First-principles data

With r²SCAN+rVV10, we obtain for BaAg₂S₂ [P3̄m1] a shear modulus of elasticity of 19 GPa and a Young's modulus of elasticity of 52 GPa. With r²SCAN, we obtain for Ta₆Fe₇ [R3̄m] a shear modulus of elasticity of 103 GPa and a Young's modulus of elasticity of 261 GPa. Measurements on it find a Young's modulus of 269 GPa (nanoindentation).